{"compound": "orthorhombic Ge5Se4SnTe2", "space_group": "Pmm2, No. 25", "method": "PET-OMAD-S (machine-learned potential)", "volume [Å3/atom]": 23.7}
{"compound": "monoclinic nickel(II) metaborate", "space_group": "C2/c, No. 15", "system": "90° spiral magnetic order", "method": "DFT-PBEsol", "average nearest-neighbor distance [Å]": 1.546}
{"compound": "tetragonal AgGdSe2", "space_group": "I4_1md, No. 109", "system": "at 6 GPa", "method": "MS0", "maximum spin magnetic moment on a single atom [μB]": 6.828}
{"compound": "trigonal Ni3Pt2Ru", "space_group": "P3m1, No. 156", "method": "DFT-PBEsol", "calculated density [g/cm3]": 14.52, "average nearest-neighbor distance [Å]": 2.510, "unit cell dimension a [Å]": 2.647, "c-axis lattice parameter [Å]": 12.58, "avg. NN distance at the Pt site (12 neighbors) [Å]": 2.707}
{"compound": "monoclinic Hg4SeTe4Zn", "space_group": "Cm, No. 8", "method": "DFT-PBEsol", "arithmetic mean of the Voigt and Reuss shear moduli [GPa]": 15.65, "modulus of elasticity (Hill average) [GPa]": 42.06, "VRH Poisson's ratio": 0.344, "longitudinal sound speed in the polycrystalline material [km/s]": 2.939, "shear sound speed (polycrystalline) [km/s]": 1.435, "Debye temperature derived from elastic moduli [K]": 151.4}
{"compound": "Pb4CdTe5", "space_group": "C2/m", "method": "DFT-HSE06", "theoretical energy band gap [eV]": 0.74}
{"compound": "pyrochlore calcium pyrotantalate", "system": "ε_[110] = +1%, uniaxial", "method": "DFT-HSE06", "theoretical direct gap E_g,dir [eV]": 3.752, "energy difference ΔE with respect to the unstrained lattice [meV/atom]": 0.984, "applied uniaxial stress (σ > 0 for tension) [GPa]": 2.673}
{"compound": "cubic CoNi5O8", "space_group": "F-43m, No. 216", "system": "+2% equibiaxial strain in (111), other strain components zero", "method": "DFT-HSE06", "remark": "doubtful", "maximum spin magnetic moment on a single atom [μB]": 2.936}
{"compound": "Pd2Ni", "space_group": "I4/mmm", "system": "spins alternating (101) planes", "method": "DFT-HSE06", "remark": "doubtful: the cells may be in different spin or electronic states, so their differences needn't come from the stated change", "N(E) within ~0.4 eV of E_F [states/eV per atom]": 0.409, "maximum spin magnetic moment on a single atom [μB]": 1.488}
{"compound": "Au6Si2O7", "space_group": "C2/m", "method": "DFT-r2SCAN", "volume [Å3/atom]": 15.0}
{"compound": "Ag2CuIn2", "space_group": "C2/m", "system": "-1.5% biaxial strain in the (010) plane", "method": "DFT-r2SCAN", "longest center-to-vertex distance in the Cu coordination polyhedron [Å]": 2.707, "lattice strain Δd/d_0 of the (010) planes [%]": 1.288}
{"compound": "AsS", "space_group": "P63mc", "method": "HSE06+D3(BJ)", "remark": "doubtful: it includes the strain energy of another functional's geometry", "energy difference ΔE with respect to the C2/c phase [meV/atom]": 684.7}
{"compound": "trigonal Bi2CaO6", "space_group": "P-31m, No. 162", "system": "(10-10)-plane biaxial strain: +0.5%", "method": "DFT-HSE06", "c-axis lattice parameter [Å]": 5.071, "calculated density [g/cm3]": 6.884, "average nearest-neighbor distance [Å]": 2.134, "minimum first-shell coordination distance d_min of Bi [Å]": 2.096, "longest center-to-vertex distance in the Bi coordination polyhedron [Å]": 2.103, "lattice strain Δd/d_0 of the (10-10) planes [%]": -0.373}
{"compound": "Ta4Pd3Au", "space_group": "Pm", "system": "+0.5% biaxial strain in the (100) plane", "method": "DFT (LDA)", "N(E) within ~0.2 eV of E_F [states/eV per atom]": 0.690}
{"compound": "orthorhombic AsAuSe2Y4", "space_group": "Imma, No. 74", "method": "DFT-PBEsol", "N(E) within ~0.4 eV of E_F [states/eV per atom]": 0.708, "energy difference ΔE with respect to the P2/m ordered configuration [meV/atom]": 30.38}
{"compound": "CuO2F", "space_group": "C2221", "system": "-3% biaxial strain in the (001) plane", "method": "r2SCAN+rVV10", "N(E) within ~0.2 eV of E_F [states/eV per atom]": 0.173}
{"compound": "CaMgCo2Si2", "space_group": "P-3m1", "method": "TPSS", "N(E) within ~0.2 eV of E_F [states/eV per atom]": 0.491, "spin polarization ratio near the Fermi energy [%]": -6.18, "maximum spin magnetic moment on a single atom [μB]": 0.447}
{"compound": "Sr2Rh4NiSb3", "space_group": "P-4m2", "method": "DFT-PBEsol", "N(E) within ~0.2 eV of E_F [states/eV per atom]": 0.817, "spin polarization ratio near the Fermi energy [%]": -6.64, "maximum spin magnetic moment on a single atom [μB]": 0.387}
{"compound": "cubic AlHf3", "space_group": "Pm-3n, No. 223", "method": "DFT (LDA)", "enthalpy of formation [eV per atom]": -0.17}
{"compound": "trigonal C3MoTaTi", "space_group": "P3m1, No. 156", "system": "ε_[0001] = -2%, uniaxial", "method": "DFT-r2SCAN", "avg. transverse strain ε_T [%]": 0.536}
{"compound": "WC-type TaC", "space_group": "P-6m2", "method": "DFT-HSE06", "elastic constant C13 [GPa]": 133.3, "elastic constant C33 [GPa]": 836.8, "elastic constant C44 [GPa]": 80.24, "VRH Poisson's ratio": 0.295, "longitudinal sound speed in the polycrystalline material [km/s]": 6.057, "shear sound speed (polycrystalline) [km/s]": 3.269, "expt.": "TaC (Fm-3m): Poisson's ratio = 0.24 (experiment of Brown et al. 1966)"}
{"compound": "tetragonal CdF4Pb", "space_group": "P4/mmm, No. 123", "method": "M06-HF", "theoretical energy band gap [eV]": 11.75}
{"compound": "monoclinic Co4MnNi", "space_group": "P2/m, No. 10", "system": "in the unit cell of MnCo4Pd", "method": "vdW-DF-cx", "net spin moment [μ_B/atom]": 1.78}
{"compound": "Sr2ZrO2Se2", "space_group": "I4/mmm", "system": "on the lattice of Sr2ZrO2S2", "method": "DFT-HSE06", "theoretical direct gap E_g,dir [eV]": 2.689, "median photon energy hν for optical transitions [eV]": 7.421}
{"compound": "orthorhombic Bi4HfPt4Zr2", "space_group": "Ama2, No. 40", "method": "DFT-r2SCAN", "enthalpy of formation [eV per atom]": -0.76}
{"compound": "Sr2CaSn3O9", "space_group": "Pm", "method": "MACE-MPA-0 (machine-learned potential)", "K_0 [GPa]": 139}
{"compound": "cubic AlCu2Fe", "space_group": "Fm-3m, No. 225", "method": "DFT-r2SCAN", "remark": "not the ground state", "N(E) within ~0.2 eV of E_F [states/eV per atom]": 0.553, "⟨v_F⟩ [10⁵ m/s]": 4.778, "spin polarization ratio near the Fermi energy [%]": -58.46, "maximum spin magnetic moment on a single atom [μB]": 3.130}
{"compound": "cubic barium metatitanate", "space_group": "Pm-3m, No. 221", "method": "DFT-PBEsol", "volume [Å3/atom]": 12.5, "expt.": "volume = 13.61 Å³/atom (diffraction)"}
{"compound": "orthorhombic La2SbTe", "space_group": "Imma, No. 74", "method": "DFT-PBEsol", "volume [Å3/atom]": 33.1}
{"compound": "cubic Be3HgS4", "space_group": "P-43m, No. 215", "system": "in the unit cell of Be3HgSe4", "method": "DFT-PBEsol", "hole effective mass (harmonic mean over directions) [m_e]": 0.467, "arithmetic mean of the Voigt and Reuss shear moduli [GPa]": 33.85, "modulus of elasticity (Hill average) [GPa]": 79.83, "elastic constant C11 [GPa]": 80.47, "elastic constant C12 [GPa]": 21.98}
{"compound": "CaZnBiSb", "space_group": "I4/mmm", "system": "-1% biaxial strain in the (100) plane", "method": "DFT-HSE06", "N(E) within ~0.2 eV of E_F [states/eV per atom]": 0.120, "energy difference ΔE with respect to the unstrained lattice [meV/atom]": 1.241, "direction-averaged in-plane stress σ_ip (positive for tension) [GPa]": -0.702}
{"compound": "BrFPb", "system": "2D form", "method": "DFT-HSE06", "CBM depth below vacuum [eV]": 3.81}